Computed values

When the (100) surface of BaGaSbF (space group P4/nmm) (4.8 Å film) is calculated with PBEsol, the WF is 3.65 eV.
We ran MS-PBEl on carbon-site phosphorus (site 3 of 4) in C₃Hf₂Ti (space group No. 164) (1 in 24) (remark: doubtful: it includes the strain energy of another functional's geometry) and found that its energy of substitution is 0.94 eV.
We ran r²SCAN+rVV10 on an AlCo₃Ti₂(100) slab (space group No. 65) (8.2 Å film) (remark: doubtful: it includes the strain energy of another functional's geometry) and found that its surface energy per unit area is 2.64 J/m2.
When Sn₃Yb (space group No. 221) is calculated with r²SCAN+D3(BJ) (remark: doubtful), the density of states N(E) averaged over approximately EF ± 0.2 eV is 0.241 states/eV per atom and the Fermi-surface average of vF is 7.775 10⁵ m/s.
We ran HSE06 on Ba₄Ca₅Se₃Te₆ (space group No. 5) and found that its atomic volume is 35.2 Å³ per atom.
We ran PBEsol on MnNiGe (space group Pnma) and found that its magnetic moment per atom is 0.96 μ_B/atom.
We ran optB88-vdW on the (010) surface of Ag2Nb3Se6Te (space group Amm2) (5.1 Å film) (remark: doubtful: it includes the strain energy of another functional's geometry) and found that its surface energy per unit area is 0.99 J/m2.
When the neutral boron self-interstitial in BMgRh₃ (space group No. 38) (30-atom cell, from the pure elements) is calculated with MS-PBEl (remark: doubtful: it includes the strain energy of another functional's geometry), the ΔEf is 0.12 eV.
We ran HSE12s on lead-site bismuth (site 1 of 2) in NbO₆Pb₂Zr (space group No. 160) (1 in 8) (remark: doubtful: a missing or small moment may come from starting with too little spin, or none) and found that its density of states N(E) averaged over approximately EF ± 0.4 eV is 0.129 states/eV per atom.
When a (101̄0) thin film of AuPt₂Y₃Zn₃ (about 13 Å thick) is calculated with PBEsol, the lattice parameter a is 3.797 Å, the lattice parameter b is 7.262 Å, the nearest-neighbor distance averaged over all atoms is 2.728 Å and the vertical distance between the top and bottom atoms is 11.08 Å.
We ran BEEF-vdW on a N₃Nb₂Ti(112̄0) slab (space group No. 187) (8.7 Å film) (remark: doubtful: it includes the strain energy of another functional's geometry) and found that its surface energy per unit area is 2.75 J/m2.
We ran PBEsol on Mg8SiGe3 (space group Pm-3m) and found that its Hill shear modulus is 43.23 GPa, its aggregate Young's modulus Y (VRH) is 102.5 GPa, its ω_max(Γ) of the simulation cell is 325.9 cm-1, its E_mix (ref. Mg₂Ge and Mg₂Si, both Fm3̄m) is 0.016 meV/atom, its Poisson's ratio from the Hill-averaged bulk and shear moduli is 0.185 and its aggregate compressional wave velocity VP is 6.259 km s⁻¹.
When ZrInSb2 (space group Amm2) is calculated with PBEsol, the polycrystalline transverse sound velocity is 2.297 km s⁻¹ and the Debye temperature from elastic constants is 263.7 K.
We ran r2SCAN on Se substituting for N (site 2 of 2) in Ta2N (space group P-31m) (1 in 9) and found that its lattice parameter a is 5.376 Å, its c-axis length is 5.005 Å, its mean dopant-site bond length (CN = 6) is 2.448 Å and its relative change in volume per atom is 4.806 %.
When ruthenium-site iridium in filled skutterudite As₁₂LaRu₄ (space group No. 204) (1 in 8) is calculated with rev-vdW-DF2 (remark: doubtful: it includes the strain energy of another functional's geometry), the energy of substitution is -0.77 eV.
We ran HSE06 on a F₆Mn₂Sr(101̄1) slab (space group No. 162) (14.0 Å film) and found that its nearest-neighbor distance averaged over all atoms is 2.123 Å, its film thickness t from the outermost nuclear positions is 12.94 Å and its shortest interatomic distance is 2.001 Å.
We ran r²SCAN+rVV10 on In2GaAs2Sb (space group P-3m1) and found that its density of states N(E) averaged over approximately EF ± 0.4 eV is 0.440 states/eV per atom.
We ran SCAN+rVV10 on the neutral copper self-interstitial in CuO₃S (space group No. 12) (30-atom cell) (remark: doubtful: the moment doesn't fit the electron count, so bands are partly filled on this k-mesh) and found that its calculated maximum gap around the Fermi energy is 1.628 eV and its calculated energy separation between the highest filled and lowest empty states is 0.000 eV.
We ran r²SCAN+rVV10 on Hf3Ta2Se10 (space group C2/m) and found that its density of states N(E) averaged over approximately EF ± 0.4 eV is 0.283 states/eV per atom.
We ran HSE06 on arsenic-site silicon in AsLiSSe (space group No. 8) (1 in 8) (remark: doubtful: it includes the strain energy of another functional's geometry) and found that its energy of substitution is -0.10 eV.
We ran WC on sulfur-site selenium in STeY₂ (space group No. 194) (1 in 8) and found that its density of states N(E) averaged over approximately EF ± 0.4 eV is 0.341 states/eV per atom.
When an AgAl₄Co₂(112̄0) slab (space group No. 160) (5.6 Å film) is calculated with PBEsol+DMFT, the largest persistent d-electron local moment in the paramagnet is 1.271 μB, the largest instantaneous d-shell magnetic moment is 1.691 μB and the quasiparticle mass enhancement factor m*/mb is 2.699.
When a sheet of HfS2Cl2 (space group C2/m) (1 layer) is calculated with r²SCAN+D3(BJ), the cleaving energy is 0.25 J/m2.
We ran PBEsol on an Ag₈Cu(0001) slab (space group No. 162) (20.8 Å film) and found that its calculated VBM–CBM gap is 0.00 eV.
When a B₄BaPt₄(001) slab (space group No. 87) (3.5 Å film) is calculated with r²SCAN+SOC, the WF is 3.63 eV.
We ran PBEsol on AgBi₂Pt (space group No. 164) and found that its E_form is -0.15 eV/atom.
When SrCaO6 (space group C2) is calculated with HSE06, the calculated VBM–CBM gap is 4.74 eV.
When an AlCo₂NiPt₂(010) slab (space group No. 12) (3.7 Å film) is calculated with PBEsol, the WF is 5.03 eV.
When an Au₂Cu₈Si(100) slab (space group No. 12) (12.7 Å film) is calculated with r²SCAN+SOC, the density of states N(E) averaged over approximately EF ± 0.2 eV is 0.278 states/eV per atom.
When Po₃Ra₂Sr (space group No. 164) is calculated with TM (remark: doubtful: it includes the strain energy of another functional's geometry), the E_form is -1.50 eV/atom.
We ran HSE06 on a MnRu₄V₅(110) slab (space group No. 123) (8.3 Å film) and found that its density of states N(E) averaged over approximately EF ± 0.2 eV is 0.538 states/eV per atom.
Measurements on AgGaO2 (Pna21) find a band gap of 2.2 eV (powder). We ran HSE06 on beta-AgGaO₂ and found that its calculated smallest valence-to-conduction band gap at the same k-point is 1.909 eV.